Lu2ScAlO6 [C2/m], neutral Lu-on-Al antisite, 40-atom cell by BEEF-vdW → theoretical maximum bandgap in the neighbourhood of the Fermi energy 3.758 eV, theoretical E_LUMO − E_HOMO 3.758 eV
CuPN₂ [#122], In substitutional on Cu (In_Cu), 1/8 substitution by HSE06 → theoretical maximum bandgap in the neighbourhood of the Fermi energy 1.694 eV, theoretical E_LUMO − E_HOMO 0.591 eV
InCrS₃, neutral Cr antisite on the In site (Cr_In) in a sheet, 20-atom simulation cell by HSE06 → theoretical maximum bandgap in the neighbourhood of the Fermi energy 2.071 eV, theoretical E_LUMO − E_HOMO 2.071 eV, net μ_spin per cell 15 μB, largest local spin magnetic moment μ_spin 3.022 μB
half-Heusler TiRhSb by mBJ → theoretical maximum bandgap in the neighbourhood of the Fermi energy 0.931 eV, theoretical E_LUMO − E_HOMO 0.931 eV
NaLiBa₂H₆ [#123], neutral Na antisite on the Li site (Na_Li), 40-atom simulation cell by DD-RSH-CAM → theoretical maximum bandgap in the neighbourhood of the Fermi energy 3.832 eV, theoretical E_LUMO − E_HOMO 3.832 eV
Ga₄N₃P [#121] by HSE06 → theoretical maximum bandgap in the neighbourhood of the Fermi energy 1.752 eV, theoretical E_LUMO − E_HOMO 1.752 eV
monoclinic LaVO₄, Ti substitutional on vanadium (Ti_V), 1/4 substitution by HSE06 → theoretical maximum bandgap in the neighbourhood of the Fermi energy 2.898 eV, theoretical E_LUMO − E_HOMO 2.269 eV, net μ_spin per cell 1 μB, largest local spin magnetic moment μ_spin 0.723 μB; vs lab value: undoped LaVO4 (monoclinic monazite, P21/c): band gap = 3.4 eV (powder, 300 K, diffuse reflectance)
In₄GaAl₃Sb₈ [#42] by HSE06 → theoretical maximum bandgap in the neighbourhood of the Fermi energy 0.932 eV, theoretical E_LUMO − E_HOMO 0.932 eV
Zn₂SiO₄-V [#74], In substitutional on Si (In_Si), 1/4 substitution by PBEsol → theoretical maximum bandgap in the neighbourhood of the Fermi energy 1.938 eV, theoretical E_LUMO − E_HOMO 0.000 eV; vs lab value: undoped Zn2SiO4 (willemite, R-3): band gap = 5.4 eV
Co₂B₂O₅ [#2] by r2SCAN+rVV10 → theoretical maximum bandgap in the neighbourhood of the Fermi energy 1.409 eV, theoretical E_LUMO − E_HOMO 1.409 eV
BeGaAlSe4 [I-4], Pb substituting for Al, 1 in 8 by r²SCAN (remark: doubtful: the moment doesn't fit the electron count, so bands are partly filled on this k-mesh) → theoretical maximum bandgap in the neighbourhood of the Fermi energy 0.931 eV, theoretical E_LUMO − E_HOMO 0.000 eV
chalcopyrite CuAlSe₂, S substitutional on Se (S_Se), 1/16 substitution by r2SCANh → theoretical maximum bandgap in the neighbourhood of the Fermi energy 2.234 eV, theoretical E_LUMO − E_HOMO 2.234 eV; vs lab value: undoped CuAlSe2 (I-42d): band gap = 2.67 eV (direct)
BaCa2As2O8 [R-3], neutral As vacancy, 26-atom cell by DD-RSH-CAM (remark: doubtful: the cell, or its vacuum, may be too small for this result) → theoretical maximum bandgap in the neighbourhood of the Fermi energy 5.894 eV, theoretical E_LUMO − E_HOMO 5.894 eV, largest local spin magnetic moment μ_spin 0.683 μB
Hf₂ZrSnSe₈ [#156], In substitutional on Sn (In_Sn), 1/4 substitution by HISS → theoretical maximum bandgap in the neighbourhood of the Fermi energy 1.070 eV, theoretical E_LUMO − E_HOMO 0.000 eV, largest local spin magnetic moment μ_spin 0.157 μB
Be₂Zn₃Se₅ [#160], neutral Se vacancy (V_Se) (site 3 of 5), 40-atom simulation cell by r²SCAN → theoretical maximum bandgap in the neighbourhood of the Fermi energy 1.460 eV, theoretical E_LUMO − E_HOMO 1.460 eV
Mg₃Cd₂HgTe₆ [#8], Zn substitutional on Mg (Zn_Mg) (site 1 of 3), 1/9 substitution by LC-ωPBE → theoretical maximum bandgap in the neighbourhood of the Fermi energy 6.425 eV, theoretical E_LUMO − E_HOMO 6.425 eV
PtTeSe₄, neutral Se vacancy (V_Se) (next to 1 Pt and 2 Te) in a sheet, 36-atom simulation cell by HSEsol → theoretical maximum bandgap in the neighbourhood of the Fermi energy 1.064 eV, theoretical E_LUMO − E_HOMO 1.064 eV
Cs₃Li₂Br₅ [#8], I substitutional on Br (I_Br) (3-fold site), 1/15 substitution by evGW0@PBEsol → theoretical maximum bandgap in the neighbourhood of the Fermi energy 6.143 eV, theoretical E_LUMO − E_HOMO 6.143 eV
β′-MoO₃, Cu substitutional on Mo (Cu_Mo) (site 2 of 2), 1/8 substitution by HSE12 (remark: doubtful) → theoretical maximum bandgap in the neighbourhood of the Fermi energy 2.244 eV, theoretical E_LUMO − E_HOMO 2.244 eV, net μ_spin per cell 3 μB, largest local spin magnetic moment μ_spin 1.107 μB; vs lab value: undoped MoO3 (Pnma): band gap = 2.9 eV
Cd₃Zn₅Se₄Te₄ [#160], S substitutional on Se (S_Se) (site 4 of 4), 1/12 substitution by HSE12 → theoretical maximum bandgap in the neighbourhood of the Fermi energy 1.184 eV, theoretical E_LUMO − E_HOMO 1.184 eV
Ga₅AlAs₄Sb₂ [#25], P substitutional on Sb (P_Sb) (next to 2 Al and 2 Ga), 12.5% P-doped by TASK → theoretical maximum bandgap in the neighbourhood of the Fermi energy 1.194 eV, theoretical E_LUMO − E_HOMO 1.194 eV
KNbO₃ [#6] by DD-r2SCANH → theoretical maximum bandgap in the neighbourhood of the Fermi energy 4.084 eV, theoretical E_LUMO − E_HOMO 4.084 eV
K₃WO₃F₃ [#146], neutral O vacancy (V_O), 30-atom simulation cell by DD-r2SCANH (remark: doubtful) → theoretical maximum bandgap in the neighbourhood of the Fermi energy 4.704 eV; vs lab value: undoped K3WO3F3 (monoclinic, Cm): band gap = 4.3 eV (298 K)
Cd3ZnSe2Te2 [Pmm2], neutral Cd-on-Zn antisite, 32-atom cell by DD-RSH-CAM → theoretical maximum bandgap in the neighbourhood of the Fermi energy 1.645 eV, theoretical E_LUMO − E_HOMO 1.645 eV